We ran DFT (r2SCAN) on Ac<sub>2</sub>MgSiO<sub>6</sub> in No. 225 and found that its electronic contribution to the dielectric constant is 4.11, its lowest zone-center optical phonon frequency is 119 cm^-1 and its highest optical phonon frequency for q → 0 including the nonanalytic term is 743 cm^-1.
When TmPdH<sub>3</sub> in No. 221 is calculated with DFT (r2SCAN), the density is 9.48 g/cm^3 and the Fermi-level density of states is 0.161 per eV per atom.
When Th2(CN2)N2 in P-3m1 is calculated with r2SCAN+rVV10, the net magnetic moment μ is 0.00 μ_B/atom.
We ran DFT (r2SCAN) on Ba<sub>2</sub>ZrTcO<sub>6</sub> in No. 140 and found that its mean atomic volume is 14.0 Å³/atom.
When MnReCl<sub>6</sub> in No. 5 is calculated with r2SCAN+U, the heat of formation is -1.16 eV atom⁻¹.
We ran DFT (r2SCAN) on Hf<sub>3</sub>Nb<sub>2</sub>Ga<sub>4</sub> in No. 193 and found that its heat of formation is -0.52 eV atom⁻¹.
We ran hybrid DFT (HSE06) on LuAlO<sub>3</sub> in No. 167 and found that its calculated direct gap E<sub>g</sub>^dir is 7.05 eV.
We ran r2SCAN+U on Cr<sub>3</sub>F<sub>7</sub> in No. 11 and found that its maximum local moment m<sub>max</sub> is 2.92 μB, its saturation magnetization is 0.00 T and its energy gain of the FM state over the most stable alternative spin configuration is -61 meV per magnetic atom.
We ran DFT (r2SCAN) on LaFe<sub>2</sub>AsN in No. 63 and found that its net magnetic moment μ is 0.00 μ_B/atom.
When Lu3UN4 in I4/mmm is calculated with DFT (r2SCAN), the mean atomic volume is 13.6 Å³/atom.
We ran DFT (r2SCAN) on LaIr<sub>2</sub>SnGe in No. 129 and found that its G is 54 GPa and its modulus of elasticity in tension is 145 GPa.
When Hf2Br3Cl3 in Amm2 is calculated with r2SCAN+rVV10, the net magnetic moment μ is 0.00 μ_B/atom.
When GdAu<sub>2</sub> in No. 62 is calculated with DFT (r2SCAN), the heat of formation is -0.78 eV atom⁻¹.
We ran DFT (r2SCAN) on Pd<sub>2</sub>ZrS<sub>4</sub> in No. 88 and found that its B<sub>0</sub> is 118 GPa.
We ran DFT (r2SCAN) on Sr<sub>2</sub>FeH<sub>6</sub> in No. 225 and found that its reaction energy for H<sub>2</sub> evolution is 1.26 eV per molecule and its weight fraction released as H<sub>2</sub> in the first step is 0.85 %.
When ScSbO<sub>4</sub> in No. 65 is calculated with DFT (PBE), the heat of formation is -2.29 eV atom⁻¹.
We ran r2SCAN+rVV10 on TiMnRuIr in No. 216 and found that its density is 11.66 g/cm^3, its cohesive energy (E<sub>coh</sub>) is 6.29 eV atom⁻¹ and its Fermi-level density of states is 0.845 per eV per atom.
When Mn<sub>3</sub>InB in No. 221 is calculated with DFT (r2SCAN), the maximum local moment m<sub>max</sub> is 3.17 μB, the saturation magnetization is 1.64 T, the Fermi-level spin polarization magnitude is 24 % and the energy gain of the FM state over the most stable alternative spin configuration is 64 meV per magnetic atom.
When RbLiSiF6 in F-43m is calculated with hybrid DFT (HSE06), the calculated direct gap E<sub>g</sub>^dir is 9.98 eV.
When Cs<sub>3</sub>CoFeO<sub>5</sub> in No. 160 is calculated with r2SCAN+rVV10, the maximum local moment m<sub>max</sub> is 3.21 μB, the saturation magnetization is 0.00 T and the energy gain of the FM state over the most stable alternative spin configuration is -616 meV per magnetic atom.
When Ra<sub>2</sub>HfWO<sub>6</sub> in No. 127 is calculated with r2SCAN+U, the B<sub>0</sub> is 170 GPa.
We ran r2SCAN+rVV10 on KBiTi<sub>2</sub>O<sub>6</sub> in No. 99 and found that its net magnetic moment μ is 0.00 μ_B/atom.
When Mg<sub>2</sub>P<sub>2</sub>Se<sub>6</sub> in No. 148 (no spin) is calculated with r2SCAN+rVV10, the mean atomic volume is 23.9 Å³/atom. As measured, Mg2P2Se6 (R-3) has a volume of 23.91 Å³/atom (diffraction).
When Sr2ZrReO6 in P21/c is calculated with DFT (r2SCAN), the heat of formation is -2.95 eV atom⁻¹.
We ran DFT (r2SCAN) on Lu<sub>2</sub>MnPd<sub>2</sub> in No. 71 and found that its net magnetic moment μ is 0.00 μ_B/atom.
When TiOsAs in P4/nmm is calculated with r2SCAN+rVV10, the heat of formation is -0.48 eV atom⁻¹.
We ran DFT (r2SCAN) on ZrNb3 in Pm-3n and found that its net magnetic moment μ is 0.00 μ_B/atom.
We ran DFT (r2SCAN) on Sr<sub>2</sub>FeO<sub>3</sub>Br in No. 129 and found that its maximum local moment m<sub>max</sub> is 3.62 μB, its saturation magnetization is 0.00 T and its energy gain of the FM state over the most stable alternative spin configuration is -245 meV per magnetic atom.
We ran DFT (PBEsol) on HgPdV<sub>2</sub>S<sub>4</sub> in No. 12 and found that its net magnetic moment μ is 0.00 μ_B/atom.
We ran DFT (r2SCAN) on Y<sub>2</sub>Rh<sub>3</sub>Sn<sub>5</sub> in No. 72 and found that its mean atomic volume is 21.6 Å³/atom. Experimentally, Y2Rh3Sn5 (Cmc21) has a volume of 20.57 Å³/atom (diffraction).
We ran r2SCAN+U on ZnFeBTe4O12 in I212121 and found that its B<sub>0</sub> is 30 GPa.
When LuOBr in No. 166 is calculated with DFT (r2SCAN), the mean atomic volume is 20.6 Å³/atom. When LuOBr (P4/nmm) is measured, the volume is 19.73 Å³/atom (293 K, diffraction).